First-principles data

Crystal  Symmetry  Case  Theory  Remark  Result  lab value
CdZn5O6  C2/m  neutral O vacancy (next to 6 Zn), 24-atom cell  BEEF-vdW  -  computed largest gap near EF 0.519 eV; computed energy separation between the highest filled and lowest empty states 0.519 eV  -
Sb4Te3  R-3m, rhombohedral  -  PBE0  doubtful  computed largest gap near EF 0.643 eV; computed energy separation between the highest filled and lowest empty states 0.643 eV  -
ordered FrCl0.25Br0.75  Pm-3m, cubic  S dopant on a Br site, 1 in every 12 substituted  HSE  -  computed largest gap near EF 2.221 eV; computed energy separation between the highest filled and lowest empty states 1.808 eV; net spin magnetic moment per cell 1 Bohr magnetons  -
haydeeite (MgH6Cu3O6Cl2)  -  F dopant on an O site, 1 in every 18 substituted  HSE  -  computed largest gap near EF 1.554 eV; computed energy separation between the highest filled and lowest empty states 1.554 eV; net spin magnetic moment per cell 8 Bohr magnetons; max. atomic spin moment ms 0.773 Bohr magnetons  -
davemaoite (monocalcium silicate)  Pm-3m, cubic  Pd dopant on a Ca site, 25% Pd-doped  PBE0-1/3  doubtful: the cells may differ in a second way, such as a distortion that only some of them made, so their differences needn't come from the stated change  computed largest gap near EF 4.461 eV; computed energy separation between the highest filled and lowest empty states 4.461 eV  -
HfZrTi2Se8  -  Br substituting for Se (next to 2 Ti and 1 Zr) in a sheet, 1 in 32  HSE  doubtful: a missing or small moment may come from starting with too little spin, or none  computed largest gap near EF 0.768 eV; computed energy separation between the highest filled and lowest empty states 0.000 eV  -
Al3BN2P2  P-4m2, tetragonal  neutral vacancy on the B sublattice, 64-atom simulation cell  r2SCAN+D3(BJ)  -  computed largest gap near EF 0.389 eV; computed energy separation between the highest filled and lowest empty states 0.000 eV  -
ZrGeSiN4  I212121, orthorhombic  neutral vacancy on the N sublattice (4-fold site), 28-atom simulation cell  HSE  -  computed largest gap near EF 0.846 eV; computed energy separation between the highest filled and lowest empty states 0.783 eV; net spin magnetic moment per cell 1 Bohr magnetons; max. atomic spin moment ms 0.073 Bohr magnetons  -
perovskite copper(II) selenite  Pnma, orthorhombic  Te dopant on a Se site, 25% Te-doped  PBEsol+SOC  -  computed largest gap near EF 2.225 eV; computed energy separation between the highest filled and lowest empty states 0.156 eV  undoped CuSeO3 (phase not stated): band gap 3.9 eV
gamma-gallium(II) selenide  R3m, rhombohedral  Mo dopant on a Se site (site 2 of 2), 1 in every 14 substituted  B1WC  doubtful  computed largest gap near EF 0.900 eV; computed energy separation between the highest filled and lowest empty states 0.900 eV  undoped GaSe (R3m): band gap 2.0 eV
Cd3Hg3SeTe5  P3m1, trigonal  -  PBEsol0  -  computed largest gap near EF 0.832 eV; computed energy separation between the highest filled and lowest empty states 0.832 eV  -
ordered InTe0.125S0.25Se0.625  P3m1, trigonal  neutral vacancy on the Se sublattice (site 5 of 5), 48-atom simulation cell  HSE06+D3(BJ)  -  computed largest gap near EF 0.897 eV; computed energy separation between the highest filled and lowest empty states 0.897 eV  -
pyrochlore-type indium pyrosilicate  -  Li dopant on a Si site, 1 in every 8 substituted  HISS  doubtful: the run may have ended in a false, metastable or unconverged electronic or spin state  computed largest gap near EF 2.303 eV; computed energy separation between the highest filled and lowest empty states 0.000 eV  -
aluminium nitride (AlN)  P42/mnm, tetragonal  Sc dopant on an Al site, 1 in every 32 substituted  GW (G0W0 from PBEsol)  -  computed largest gap near EF 5.206 eV; computed energy separation between the highest filled and lowest empty states 5.206 eV  undoped AlN (2H, P63mc): band gap 6.2 eV (300 K)
MnNiF6  R-3, rhombohedral  neutral vacancy on the Ni sublattice, 32-atom simulation cell  GGA-PBEsol  doubtful: the moment doesn't fit the electron count, so bands are partly filled on this k-mesh  computed largest gap near EF 0.830 eV; computed energy separation between the highest filled and lowest empty states 0.000 eV  -
HfPt2S3Se3  P3m1  -  rev-vdW-DF2  -  computed largest gap near EF 0.291 eV; computed energy separation between the highest filled and lowest empty states 0.291 eV  -
rhombohedral Ba2BiTaO6  -  -  DD-RSH-CAM  -  computed largest gap near EF 4.177 eV; computed energy separation between the highest filled and lowest empty states 4.177 eV  Ba2BiTaO6 (R-3): band gap 3.2 eV (film, 40 nm, optical absorption)
Nb2FePtSn2  Fdd2, orthorhombic  -  HSE  -  computed largest gap near EF 1.088 eV; computed energy separation between the highest filled and lowest empty states 1.088 eV  -
disodium tetraselenide (NaSe2)  I-42d, tetragonal  Bi dopant on a Se site (4-fold site), 1 in every 32 substituted  HSE  -  computed largest gap near EF 1.215 eV; computed energy separation between the highest filled and lowest empty states 0.000 eV  -
triclinic bismuth orthotantalate  -  -  rSCAN  -  computed largest gap near EF 3.402 eV; computed energy separation between the highest filled and lowest empty states 3.402 eV  band gap 3.06 eV (powder, UV-vis diffuse reflectance)
Cs4Cu2SbBi  Amm2, orthorhombic  neutral vacancy on the Sb sublattice, 32-atom simulation cell  HSE  doubtful: the moment doesn't fit the electron count, so bands are partly filled on this k-mesh  computed largest gap near EF 0.825 eV; computed energy separation between the highest filled and lowest empty states 0.000 eV; net spin magnetic moment per cell 0.801 Bohr magnetons; max. atomic spin moment ms 0.028 Bohr magnetons  -
CsZn2BO3Cl2  R32, rhombohedral  -  HSE  -  computed largest gap near EF 5.632 eV; computed energy separation between the highest filled and lowest empty states 5.632 eV  -
CaMg2PBi  P3m1, trigonal  neutral Bi antisite on the P site, 45-atom simulation cell  HSE  -  computed largest gap near EF 1.219 eV; computed energy separation between the highest filled and lowest empty states 1.219 eV  -
karrooite (magnesium dititanate)  -  W dopant on a Mg site, 1 in every 6 substituted  r2SCAN+D3(BJ)-ATM  -  computed largest gap near EF 2.950 eV; computed energy separation between the highest filled and lowest empty states 0.000 eV  undoped MgTi2O5 (Cmcm): band gap 3.6 eV (298 K)